{"compound": "ordered ZrI1.25Br0.75", "space_group": "No. 8", "method": "HSEsol", "calculated Eg^dir [eV]": 1.01, "crystal density [g/cm3]": 5.89, "energy above the convex hull of competing phases [meV/atom]": 17}
{"compound": "IrTe2Cl", "space_group": "P21/c", "method": "HSE06 hybrid DFT", "calculated Eg^dir [eV]": 1.84}
{"compound": "Mg3B4O9", "space_group": "No. 15", "method": "PBE0", "calculated Eg^dir [eV]": 7.77, "crystal density [g/cm3]": 2.75, "energy above the convex hull of competing phases [meV/atom]": 55}
{"compound": "KLuI4", "space_group": "No. 13", "method": "HSEsol", "calculated Eg^dir [eV]": 4.43, "crystal density [g/cm3]": 4.46}
{"compound": "Hf7O8N4", "space_group": "No. 2", "method": "HSE06 hybrid DFT", "calculated Eg^dir [eV]": 4.03}
{"compound": "Li3AlS3", "space_group": "C2221", "method": "HSE06 hybrid DFT", "calculated Eg^dir [eV]": 4.51}
{"compound": "Mg2AlTaN4", "space_group": "No. 13", "method": "HSE06 hybrid DFT", "calculated Eg^dir [eV]": 2.65}
{"compound": "AgReO4", "space_group": "Cmcm", "method": "HSE06 hybrid DFT", "calculated Eg^dir [eV]": 3.78}
{"compound": "CuNiF6", "space_group": "No. 14", "method": "r2SCAN+U", "calculated Eg^dir [eV]": 0.80}
{"compound": "Sr2BC3N3", "space_group": "No. 6", "method": "r2SCAN meta-GGA", "calculated Eg^dir [eV]": 1.94}
{"compound": "In2HfSe4", "space_group": "No. 156", "method": "HSE06 hybrid DFT", "calculated Eg^dir [eV]": 2.15}
{"compound": "Lu2MgS4", "space_group": "Fd-3m", "method": "HSE06 hybrid DFT", "calculated Eg^dir [eV]": 2.86}
{"compound": "Ca2PbI6", "space_group": "R-3", "method": "HSE06 hybrid DFT", "calculated Eg^dir [eV]": 4.29}
{"compound": "KHBPO5", "space_group": "No. 1", "method": "HSE06 hybrid DFT", "calculated Eg^dir [eV]": 8.24}
{"compound": "NaPF6", "space_group": "No. 148", "method": "HSE06 hybrid DFT", "calculated Eg^dir [eV]": 9.65}
{"compound": "Ba2VO4", "space_group": "No. 139", "method": "HSE06 hybrid DFT", "calculated Eg^dir [eV]": 2.88, "crystal density [g/cm3]": 6.15}
{"compound": "ordered Mg0.75Cd0.25S", "space_group": "No. 121", "method": "HSEsol", "calculated Eg^dir [eV]": 3.75, "crystal density [g/cm3]": 2.84, "energy above the convex hull of competing phases [meV/atom]": 47}
{"compound": "Cs6Cu4O9", "space_group": "No. 8", "method": "r2SCAN meta-GGA", "calculated Eg^dir [eV]": 0.45}
{"compound": "Cs2NiBr6", "space_group": "No. 225", "method": "HSE06 hybrid DFT", "calculated Eg^dir [eV]": 1.22}
{"compound": "NaAgSnSe2", "space_group": "No. 11", "method": "HSEsol", "calculated Eg^dir [eV]": 0.88, "crystal density [g/cm3]": 5.60, "energy above the convex hull of competing phases [meV/atom]": 28}
{"compound": "Cs2H17", "space_group": "No. 25", "method": "HSE06 hybrid DFT", "calculated Eg^dir [eV]": 3.46}
{"compound": "Tl2HgSnSe4", "space_group": "No. 21", "method": "HSE06 hybrid DFT", "calculated Eg^dir [eV]": 1.49, "lab value": "Tl2HgSnSe4 (I-42m): band gap = 1.26 eV"}
{"compound": "In2HfCl6", "space_group": "No. 225", "method": "HSE06 hybrid DFT", "calculated Eg^dir [eV]": 4.27}
{"compound": "Li2CaSiO4", "space_group": "I-42m", "method": "HSE06 hybrid DFT", "calculated Eg^dir [eV]": 7.72}
{"compound": "3R-MoSe2", "method": "HSE06 hybrid DFT", "calculated Eg^dir [eV]": 1.80, "lab value": "MoSe2 (2H, P63/mmc): smallest direct gap = 1.6 eV"}
{"compound": "MnVF6", "space_group": "No. 148", "method": "r2SCANh", "calculated Eg^dir [eV]": 1.71, "crystal density [g/cm3]": 3.46}
{"compound": "KIOF4", "space_group": "No. 85", "method": "HSE06 hybrid DFT", "calculated Eg^dir [eV]": 7.03}
{"compound": "TlInS2", "space_group": "No. 122", "method": "r2SCANh", "calculated Eg^dir [eV]": 3.29, "crystal density [g/cm3]": 5.58, "energy above the convex hull of competing phases [meV/atom]": 37, "lab value": "TlInS2 (layered, C2/c): smallest direct gap = 2.58 eV (10 K, absorption and reflection spectroscopy)"}
{"compound": "ordered Cu3Ta0.5Nb0.5S4", "space_group": "No. 216", "method": "HSE06 hybrid DFT", "calculated Eg^dir [eV]": 2.91}
{"compound": "BaSr2BN3", "space_group": "P4mm", "method": "HSE06 hybrid DFT", "calculated Eg^dir [eV]": 1.78}
{"compound": "Ba3SrTa2O9", "space_group": "No. 164", "method": "HSE06 hybrid DFT", "calculated Eg^dir [eV]": 5.06}
{"compound": "Rb2AgNbS4", "space_group": "No. 70", "method": "HSE06 hybrid DFT", "calculated Eg^dir [eV]": 3.16}